We ran mBEEF on ScPd$_{2}$Sb [Fm$\bar{3}$m] and found that its density of states within about 0.2 eV of the Fermi energy is 0.319 states/eV per atom and its ⟨v$_{F}$⟩ is 5.063 10⁵ m/s.

When SnTiO$_{3}$ [I4/m] is calculated with TPSS, the harmonic mean of the directional hole effective masses is 0.750 mₑ.

When CrAsS4 [C2/m] (started as C2/m (form 2)) is calculated with HSE (remark: doubtful: it includes the strain energy of another functional's geometry), the relative energy E$_{rel}$ vs. the C2/m (form 1) polymorph is 60.41 meV/atom.

We ran HSE on Co$_{3}$AgAl$_{4}$ [P4/mmm] (at 6 gigapascals) and found that its calculated band-gap energy is 0.00 eV.

When Mn$_{8}$V$_{3}$CrIr$_{4}$ [Pm$\bar{3}$m] is calculated with PET-OMat-S (machine-learned potential) (remark: without LO-TO splitting), the highest optical phonon frequency at Γ is 261 cm⁻¹.

We ran MVS on AsN9 [R-3] (on the lattice of SbN9) and found that its harmonic mean of the directional hole effective masses is 2.419 mₑ.

When HfCrRuAl [F$\bar{4}$3m] (+2.4% equibiaxial strain in (111)) is calculated with r²SCAN, the largest on-site spin moment is 3.251 μ_B, the strain energy is 19.67 meV/atom and the half-trace of the in-plane stress tensor (compression negative) is 8.141 GPa.

When Mg$_{4}$Zn$_{3}$O$_{7}$ [R$\bar{3}$m] (-3% equibiaxial strain in (0001)) is calculated with r²SCAN, the ε$_{zz}$ (z normal to the (0001) plane) is 1.650 %.

When HfCu$_{4}$Cd [F$\bar{4}$3m] is calculated with GGA-PBEsol, the lowest zone-centre optic mode frequency (negative when imaginary) is 111.5 cm⁻¹.

When SrSbAsO6 [P-31m] is calculated with GGA-PBEsol, the bulk modulus is 107 GPa.

When Sr6TaS8 [Fm-3m] is calculated with SevenNet-0 (machine-learned potential), the heat of formation is -1.86 eV per atom.

We ran r2SCAN+D3(BJ) on C$_{6}$Cl$_{2}$N$_{2}$S$_{4}$ [P2$_{1}$/c] (+2.4% equibiaxial strain in (001)) and found that its atomic volume is 17.3 Å³/atom. Measurements on unstrained C6Cl2N2S4 (P21/c) find a volume of 16.90 Å³/atom (293 K, diffraction).

When VHf2SeS5 [Cm] is calculated with rVV10, the density of states within about 0.2 eV of the Fermi energy is 0.451 states/eV per atom, the electron spin polarization in an energy window around E$_{F}$ is 95.46 % and the largest on-site spin moment is 1.109 μ_B.

We ran DFT-LDA on Ag2InGaO4 [P-3m1] and found that its effective mass of electrons is 0.30 mₑ.

We ran GGA-PBEsol on IrAuCd2In2 [P4/mmm] and found that its bulk modulus is 90 GPa.

When Sr$_{3}$Cd$_{2}$P$_{4}$ [C2/m] is calculated with SOGGA, the atomic volume is 23.7 Å³/atom.

We ran HSE on anosovite-type tantalum(V) nitride (uniaxial strain ∥ [001]: -3%) and found that its calculated smallest valence-to-conduction band gap at the same k-point is 2.395 eV.

We ran MS0 on ScAuPd4 [F-43m] and found that its atomic volume is 16.2 Å³/atom.

When HfMo3N4 [C2/m] is calculated with vdW-DF-cx, the atomic volume is 10.4 Å³/atom.

We ran MACE-MPA-0 (machine-learned potential) on Y$_{6}$As$_{2}$P$_{3}$Te [C2/m] (cell parameters taken from La$_{6}$As$_{2}$P$_{3}$Te) and found that its G$_{H}$ is 31.81 GPa, its VRH Young's modulus is 71.27 GPa, its Voigt-Reuss-Hill Poisson ratio ν$_{VRH}$ is 0.120, its longitudinal sound velocity v$_{l}$ (polycrystalline) is 4.161 km s⁻¹, its shear sound speed (polycrystalline) is 2.735 km s⁻¹ and its Debye temperature derived from elastic moduli is 288.9 K.

We ran HSE on CoIn$_{6}$ [P4/mmm] and found that its atomic volume is 23.1 Å³/atom.

When TiTa$_{4}$Cr$_{5}$ [P4/mmm] is calculated with r²SCAN, the ρ is 11.82 g/cm^3, the average nearest-neighbor distance is 2.658 angstrom, the cell parameter a is 3.076 angstrom, the unit-cell parameter c is 15.32 angstrom and the average distance from the Cr site to its 8 nearest neighbors is 2.660 angstrom.

We ran r²SCAN on BiTe [Fm-3m] (+0.75% biaxial strain in the (001) plane) and found that its ρ is 8.159 g/cm^3, its average nearest-neighbor distance is 3.226 angstrom, its shortest Te–X distance (X in the first shell) is 3.226 angstrom, its longest Te bond length in the first coordination shell is 3.258 angstrom and its ε$_{zz}$ (z normal to the (001) plane) is -0.256 %. As measured, unstrained BiTe (tsumoite, P-3m1) has a density of 8.23 g/cm³.

We ran LMBJ on Cd$_{3}$ZnS$_{2}$Te$_{2}$ [Pm] and found that its effective mass of electrons is 0.21 mₑ.

When MgCd$_{2}$Zn$_{2}$O$_{5}$ [I$\bar{4}$m2] (-0.8% equibiaxial strain in (001)) is calculated with r²SCAN, the atomic volume is 13.5 Å³/atom.

We ran DD-PBE0 on CTl$_{4}$Cl$_{6}$O [R3m] and found that its calculated smallest valence-to-conduction band gap at the same k-point is 2.119 eV.

We ran rigid-ion Morse (force field) on SnSi3O8 [C2] (+3% biaxial strain in the (001) plane) and found that its half-trace of the in-plane stress tensor (compression negative) is 0.755 GPa.

When W$_{2}$CoNiSi$_{2}$ [R$\bar{3}$m] is calculated with PET-OMat-S (machine-learned potential), the elastic stiffness c44 is 73.66 GPa, the Voigt-Reuss-Hill Poisson ratio ν$_{VRH}$ is 0.408, the longitudinal sound velocity v$_{l}$ (polycrystalline) is 4.814 km s⁻¹, the shear sound speed (polycrystalline) is 1.896 km s⁻¹ and the Debye temperature derived from elastic moduli is 260.4 K.

When BaIrPtO$_{6}$ [P312] is calculated with DFT-LDA (remark: doubtful), the atomic volume is 14.5 Å³/atom.

When Hf$_{2}$TaTe$_{6}$ [C2/m] is calculated with PET-OMat-S (machine-learned potential) (remark: doubtful: it includes the strain energy of another functional's geometry), the heat of formation is -0.65 eV per atom.

We ran GGA-PBEsol on AuSn$_{2}$Bi [P2$_{1}$/m] and found that its density of states within about 0.2 eV of the Fermi energy is 0.497 states/eV per atom.

When Y$_{3}$Co$_{2}$Zn$_{4}$ [P$\bar{6}$] is calculated with PET-OMat-S (machine-learned potential) (remark: without LO-TO splitting), the highest optical phonon frequency at Γ is 184 cm⁻¹.